According to DD-RSH-CAM, RbCl₂ [No. 139] has a computed band gap of 6.61 eV. At the r²SCAN+SOC level, AlW₂Nb₃ [No. 123] shows a computed band gap of 0.00 eV. According to DD-r²SCANH, BiLaLi₂Se₄ [No. 10] has a computed band gap of 2.30 eV. According to r2SCAN meta-GGA, Al₂Cu₂Se₃Te [No. 5] has a computed band gap of 1.38 eV. According to PBEsol+SOC, Na₃Cs₃H₄F₂ [No. 38] has a computed band gap of 1.71 eV. At the DFT (PBEsol) level, SnSrBa₂O [No. 123] shows a computed band gap of 0.00 eV. At the r²SCAN-L level, LuZr3In2 [P-3m1] (on the lattice of HfZr3In2) shows a computed band gap of 0.00 eV. According to TM, Cd₂Al₂Ba [No. 139] has a computed band gap of 0.00 eV. According to HSE06 hybrid DFT, MoPt2-type Pt₂W (-0.75% uniaxial strain along [100]) has a computed band gap of 0.00 eV. According to LDA (VWN), GeBi4Te7 [P-3m1] (-2.4% uniaxial strain along [11-20]) has a computed band gap of 0.51 eV. As measured, unstrained GeBi4Te7 (P-3m1) has a band gap of 0.22 eV (0 K, intrinsic conductivity against temperature). According to HSE12s, EuAgSF [P4/nmm] (remark: doubtful) has a computed band gap of 1.91 eV. According to HSE06 hybrid DFT, CrMo₂S₂Se₄ [No. 156] (-2% biaxial strain in the (0001) plane) (remark: not the ground state; doubtful: the gap is so narrow that the bands may be crossed or inverted) has a computed band gap of 0.10 eV. At the DFT (PBEsol) level, Zr₃C₂ [No. 12] (on the lattice of Ti3C2) shows a computed band gap of 0.00 eV. At the HISS+SOC level, AuRb₃Br₂ [No. 71] shows a computed band gap of 3.84 eV. According to HISS, SrSb2HfO6 [R3] (remark: doubtful) has a computed band gap of 5.17 eV. According to HSE06 hybrid DFT, SrMoAsO6 [P312] has a computed band gap of 0.00 eV.